Simulation summary

Task: estimate the PET-OMAD-S (machine-learned potential) result for B2 ruthenium aluminide in Pm-3m.
Answer: V/N 13.2 Å³ per atom
In the lab, RuAl (Pm-3m) shows a volume of 13.39 Å³/atom (diffraction).

Q: What does PBE give for the cadmium zinc oxide CdZnO2 in P3m1 (biaxially strained by +2% in the (0001) plane, cell otherwise fixed)?
A: The lowest optical phonon frequency at Γ (imaginary shown as negative) is 72.36 cm-1.

Task: estimate the PBEsol result for NbIrCo2 intermetallic in P4/mmm (remark: without LO-TO splitting).
Answer: ω_max(Γ) 241 cm-1

Q: What does RPBE give for Ni4FeRu3 intermetallic in R-3m (at 5 gigapascals)?
A: The density of states within about 0.2 eV of the Fermi energy is 1.426 states/eV per atom, the spin polarisation near the Fermi level is -17.42 % and the maximum local spin moment is 2.628 μ_B.

Task: estimate the PBE+D3(BJ) result for Bi5AsSe3Te3 in P3m1 (biaxially strained by +3% in the (0001) plane, cell otherwise fixed).
Answer: mean distance to the closest neighbouring atom 3.000 Å, shortest Se–neighbor distance in the first coordination shell 2.808 Å and longest Se bond length in the first coordination shell 3.136 Å

Task: estimate the PBE result for Hg3PbTe4 in Cm.
Answer: V/N 37.7 Å³ per atom

Q: What does PBEsol give for SnSiC2 in P3m1 (+1.2% (0001) biaxial strain)?
A: The effective mass of electrons is 0.37 m_0.

Task: estimate the PBE+D3(BJ) result for Ge2S3Se in P3m1.
Answer: calculated density 4.459 g/cm^3, mean distance to the closest neighbouring atom 2.447 Å, unit cell dimension a 3.451 Å, c-axis length 11.57 Å and ⟨d⟩ from the Ge site to its 6 NNs 2.457 Å

Task: estimate the PET-OMAD-S (machine-learned potential) result for the tantalum niobium carbide TaNbC2 in Pmm2 (at the lattice parameters of TaNbN2) (remark: without LO-TO splitting).
Answer: ω_max(Γ) 593 cm-1

Task: estimate the PBEsol result for Ga3NO3 in P63/m (-2.4% (10-10) biaxial strain).
Answer: V/N 12.7 Å³ per atom

Q: What does rev-vdW-DF2 give for 4H-gold (remark: without LO-TO splitting)?
A: The ω_max(Γ) is 147 cm-1.

Task: estimate the HSE06@PBE result for the barium calcium tungsten sulfide Ba2CaWS6 in I4/m (+2% (100) biaxial strain) (remark: doubtful: the step to a band edge, which was taken from another method's bands, may not hold here).
Answer: calculated smallest valence-to-conduction band gap at the same k-point 1.236 eV